Calculated properties

* Ge2TeSe in P21/m: DFT (r2SCAN) computed energy gap 0.6 eV
* RbNb2PSe10 in Pc, No. 7: HSEsol computed energy gap 1.8 eV
* Cs2SnP2 in Ibam, No. 72: evGW0 computed energy gap 2.8 eV
* Be2Sn2SbP3 in C2, No. 5: hybrid DFT (HSE06) computed energy gap 0.9 eV
* NdBi2O4Cl in P4/mmm, No. 123: hybrid DFT (HSE06) (remark: 4f levels left out) computed energy gap 2.2 eV
* TbBr in R-3m, No. 166: r2SCAN+D4 (remark: 4f levels left out) computed energy gap 0.7 eV
* K2PdC2 in P-3m1, No. 164: hybrid DFT (HSE06) computed energy gap 2.3 eV [lab value: optical gap 2.55 eV (at the absorption edge's inflection point, at an unstated temperature, by diffuse reflectance, on a powder)]
* Nd2CdO2Se2 in P4_2/nmc, No. 137: DD-r2SCANH (remark: 4f levels left out) computed energy gap 3.6 eV
* PbPdBr6 in C2/c, No. 15: hybrid DFT (HSE06) computed energy gap 1.7 eV
* SrZrTeO6 in P312, No. 149: DD-RSH-CAM with spin-orbit coupling computed energy gap 6.5 eV
* In2SnSe in I-42d, No. 122: HSE06+D3 computed energy gap 0.3 eV
* Bi6TaO12 in R-3, No. 148: r2SCAN+rVV10 computed energy gap 0.0 eV
* BaGa2Se4 in Cccm, No. 66: r2SCAN+rVV10 computed energy gap 2.2 eV
* Fe5Al3 in Im-3m, No. 229: DFT (r2SCAN) computed energy gap 0.0 eV
* As4Se3 in Pnma, No. 62: hybrid DFT (HSE06) computed energy gap 2.1 eV
* As2SO6 in P2_12_12, No. 18: HSE06+D3 computed energy gap 5.9 eV
* Cu2HgSnSeS3 in Cm, No. 8: hybrid DFT (HSE06) computed energy gap 0.6 eV
* Zr2Be2Hg in P4/mbm, No. 127: DFT (r2SCAN) computed energy gap 0.0 eV
* Li3BiO4 in P2/c: hybrid DFT (HSE06) computed energy gap 3.1 eV
* LiZn2F5 in Cmcm: hybrid DFT (HSE06) computed energy gap 6.6 eV
* LiZr2Rh3 in P-3m1, No. 164: DFT (r2SCAN) computed energy gap 0.0 eV
* TlSbP2Se6 in P2_1, No. 4: hybrid DFT (HSE06) computed energy gap 2.1 eV [lab value: band gap 1.68 eV (powder, diffuse reflectance)]
* PtSnO4 in I4_1md, No. 109: hybrid DFT (HSE06) computed energy gap 2.7 eV
* MnCN2 in R-3m, No. 166: hybrid DFT (HSE06) computed energy gap 3.3 eV [lab value: band gap 3.4 eV (powder, 295 K, N K-edge X-ray emission and absorption)]
* CdGa4Bi4S in R3m, No. 160: hybrid DFT (HSE06) computed energy gap 0.0 eV
* K2Zn5As4 in Cmcm, No. 63: hybrid DFT (HSE06) computed energy gap 1.1 eV
* La4CoNi in P21/m: DFT (r2SCAN) computed energy gap 0.0 eV
* SiTeS in P21/c: hybrid DFT (HSE06) computed energy gap 2.9 eV
* half-Heusler HfRhSb: hybrid DFT (HSE06) computed energy gap 1.5 eV
* Rb4CdBr6 in R-3c, No. 167: DFT (r2SCAN) computed energy gap 3.9 eV
* Cd4TeS3 in P-43m: r2SCAN+rVV10 computed energy gap 1.1 eV
* Bi4GeTe7 in P-3m1, No. 164: HSE06+D3 computed energy gap 0.7 eV [lab value: band gap 0.17 eV (layered, alternating Bi2Te3 quintuple and GeBi2Te4 septuple layers, PbBi4Te7 type, single crystal, 23 K, ARPES)]